Simulation summary

Cu₈Ni₄In₃Sn intermetallic (I4mm) by r2SCAN meta-GGA → cell volume per atom 13 Å³ per atom
mercury thallium chloride HgTlCl, thin (100)-oriented layer, about 9 Å thick (on the ordered crystal's own axes), with I for the outermost Cl by HISS → computed bandgap 1.3 eV
Mg3Ag4Al (I4/mmm) by GGA-PBEsol → E_form -0.2 eV/atom
potassium vanadium antimonide KV₃Sb₅ (P6/mmm), substitutional silicon on the antimony site (3-fold site), 1 in 15 by HSE06 hybrid DFT → DOS within ~0.4 eV of E_F 0.405 states/eV per atom
wurtzite AlAs (P63mc) by HSE06 hybrid DFT → electron effective mass m* 0.30 m₀ [experimental value: AlAs (F-43m): electron mass 0.71 m_e (density-of-states, X minimum)]
lithium aluminum lead oxide LiAlPb₂O₆ (R3) by r2SCAN meta-GGA → length of lattice vector a 5.293 Å, cell length c 14.17 Å
Cu₂MgS₂SeSiTe (Cm) by DFT-LDA (remark: doubtful) → m_h* (harmonic average over directions) 0.857 m₀
La6Co2N (C2/m), (010) surface, 3.8 Å film by HSE06 hybrid DFT → computed bandgap 0.0 eV
AuZn₄Ga intermetallic (P4/mmm), (110) face, 4.8 Å film by HISS (remark: doubtful) → work function Φ 4.5 eV
Cu2CdSnS2Se2 (C2), Pb substituting for Sn, 1 in 4 by MACE-MPA-0 (machine-learned potential) → substitution energy 0.7 eV
ScHf3Ir12 (P4/mmm), neutral Ir vacancy (site 3 of 5), 32-atom cell, from the pure elements by r2SCAN meta-GGA → defect formation energy 2.8 eV
WC-type MoN (P-6m2) by PBEsol+DMFT → maximum PM-phase persistent d-shell moment 0.083 μ_B, max. instantaneous d moment 1.697 μ_B
AuCu₅Sn₆ intermetallic (R3̄), substitutional arsenic on the tin site, 1 in 12 by HSE06 hybrid DFT → DOS within ~0.4 eV of E_F 0.298 states/eV per atom
ordered TaW₀.₅Mo₀.₅P₂ (P6̄m2), (112̄0) face, 8.1 Å film by r2SCAN+rVV10 → work function Φ 4.5 eV
Sc₂RuNi intermetallic (Fm3̄m) by rev-vdW-DF2 → DOS within ~0.2 eV of E_F 0.448 states/eV per atom, average electron speed at the Fermi level 4.232 10⁵ m/s
Pt3Pd2Zn4 (P-3m1), (11-20) surface, 8.5 Å film by r2SCAN meta-GGA → DOS within ~0.2 eV of E_F 0.313 states/eV per atom
ordered Cs₀.₅Li₂.₅Bi (P3m1) by B1WC → computed bandgap 0.5 eV
Pt₅Cu intermetallic (P4/mmm), (110) face, 7.8 Å film by HSE06 hybrid DFT (remark: doubtful: it includes the strain energy of another functional's geometry) → surface energy 1.9 J/m2
Sb₂Sr₂Te (I4/mmm), (101) face, 16.6 Å film by HISS → computed E_g^dir 0.415 eV
tin telluride Sn₂Te₅ (C2/m), (010) face, 4.3 Å film by GGA-PBEsol → CBM depth below vacuum 4.2 eV
cesium bismuth chloride Cs₃Bi₂Cl₉ (P321) by N12-SX → computed bandgap 4.0 eV [experimental value: Cs3Bi2Cl9 (Pnma): optical gap 3.02 eV (UV-vis absorption)]
ordered TaWS₁.₅Se₂.₅ (Pm), neutral vacant tantalum site (site 1 of 2), 24-atom cell, from the pure elements by r2SCAN+SOC (remark: doubtful: it includes the strain energy of another functional's geometry) → defect formation energy 4.4 eV
PrBi2O4I (P4/mmm), neutral I vacancy, 32-atom cell by MS0 → DOS within ~0.4 eV of E_F 0.268 states/eV per atom, spin polarisation near the Fermi level 77.86 %, total spin moment per cell 8.066 μ_B, highest spin magnetic moment among all atomic sites 1.900 μ_B
Sr₂Ir₃AuGa₄ intermetallic (C222), substitutional aluminum on the gallium site (site 1 of 3), 1 in 12 by GGA-PBEsol → substitution energy -0.3 eV